First-principles data

digallium pentatelluride (space group I4/m); HSE06; theoretical E_g 1.4 eV; vs experimental value: Ga2Te5 (I4/m): smallest direct gap = 1.36 eV (film, optical absorption corrected for scattering)
RbKSn8P6O24 (space group R3); PBEsol; hole effective mass (harmonic mean over directions) 2.801 m_0; alloy formation enthalpy from the R3c parent compounds KSn4P3O12 and RbSn4P3O12 0.106 meV per atom
strontium zirconate (space group Pnma), (001) surface, 8.6 Å thick; SevenNet-l3i5 (machine-learned potential); E_surf 1.1 J/m²
ordered GaSe0.875S0.125 (space group Cm), 2D sheet, number of layers: 2; HSE06@PBE; theoretical minimum direct band gap 2.286 eV
CV2, (10-10)-cut slab, roughly 10 angstroms thick; PBE; work function 3.0 eV
ordered Sn0.75Si0.25S2 (space group C2/m), 2D sheet, layer count 1; LDA; ionization potential (IP) 6.8 eV
ordered Sc0.5In0.5N (space group I41/amd), (001) surface, 4.5 Å thick; PBEsol; E_surf 1.1 J/m²
Al3In3WO12 (space group R3); PBE; density 6.175 g cm⁻³; ⟨d_NN⟩ 1.932 angstrom; lattice parameter a 9.376 angstrom; lattice constant c 8.490 angstrom; mean nearest-neighbour (NN) distance of indium for a coordination number of 6 2.221 angstrom; mean nearest-neighbour (NN) distance of aluminum for a coordination number of 6 2.060 angstrom
4H-Ag (space group P63/mmc), (0001) surface, 16.5 Å film; PBEsol; work function 4.6 eV; vs experimental value: Ag (Fm-3m): work function = 4.26 eV (pure bulk)
YScAlN3 (space group P3m1), O substituting for N (next to 3 Sc and 3 Y), 1 in 12; PW91 (remark: doubtful: it includes the strain energy of another functional's geometry); energy of substitution -2.9 eV
OsPt4 (space group R-3m), (10-11) surface, 9.5 Å thick; LDA (remark: doubtful: it includes the strain energy of another functional's geometry); E_surf 2.8 J/m²
delafossite CuInO2 (space group R-3m); SevenNet-0 (machine-learned potential); enthalpy of formation -1.2 eV atom⁻¹
lanthanum monoselenide (space group Immm); PBE; average DOS within approximately ±0.4 eV of the Fermi level 0.613 states/eV per atom; orientationally averaged unscreened plasma frequency 5.293 eV; direction-averaged ρλ 11.98 10⁻¹⁶ Ω m²
L12 VPt3, (111) surface, 6.8 Å thick; PBEsol; magnetization M 0.2 Bohr magnetons per atom
ZrCuSiP (space group P4/nmm), neutral phosphorus monovacancy, 32-atom supercell; LDA; average DOS within approximately ±0.4 eV of the Fermi level 0.214 states/eV per atom
TiTaSi2 (space group P-6m2), (010) surface, 4.4 Å film; PBEsol; work function 3.6 eV